compound & space group & system & functional & computed energy band gap [eV] & expt. \\
\hline
orthorhombic Rb$_2$AuBr & No. 63 & lattice parameters set to Rb$_2$AuCl values & CAM-B3LYP & 3.49 & - \\
orthorhombic ordered Cs$_{0.2}$Rb$_{0.8}$Cl & No. 71 & - & DD-RSH-CAM+SOC & 8.68 & - \\
cubic ScInF6 & Fm-3m, #225 & - & hybrid DFT (HSE06) & 8.30 & - \\
orthorhombic ordered CsNa$_{0.5}$Li$_{0.5}$Te$_{0.5}$Se$_{0.5}$ & No. 24 & - & hybrid DFT (HSE06) & 2.97 & - \\
tetragonal ordered Sn$_{0.75}$Si$_{0.25}$S$_2$ & No. 81 & - & hybrid DFT (HSE06) & 3.23 & - \\
orthorhombic Cs$_2$AuP & No. 63 & - & DFT (PBEsol) & 0.60 & - \\
Ag2ZnSnS3Se & P1 & - & HSEsol & 1.43 & - \\
tetragonal Au$_2$AgIn & No. 123 & - & HSE12s & 0.00 & - \\
tetragonal BaPb$_3$O$_4$ & No. 107 & - & hybrid DFT (HSE06) & 2.84 & - \\
cubic HgTe & No. 216 & uniaxial strain ε = +2% along [111] & optPBE-vdW & 0.00 & unstrained HgTe (F-43m): band gap 0 eV (a semimetal, at an unstated temperature) \\
hexagonal ordered Zn$_2$PtIn$_{0.5}$Al$_{0.5}$ & No. 187 & - & hybrid DFT (HSE06) & 0.00 & - \\
rhombohedral Nb$_2$B & No. 160 & lattice parameters set to Zr$_2$B values & hybrid DFT (HSE06) & 0.00 & - \\
tetragonal ordered AlP$_{0.6}$Sb$_{0.4}$ & No. 119 & - & DFT (PBEsol) & 0.80 & - \\
cubic WSe$_3$ & No. 204 & -3% (001) biaxial strain & GAM & 0.00 & - \\
monoclinic YInO$_3$ & No. 8 & - & WC & 2.16 & YInO3 (P63cm): band gap 3.8 eV (powder, diffuse reflectance edge) \\
rhombohedral Ag$_4$SrAs$_2$ & No. 166 & - & hybrid DFT (HSE06) & 0.00 & - \\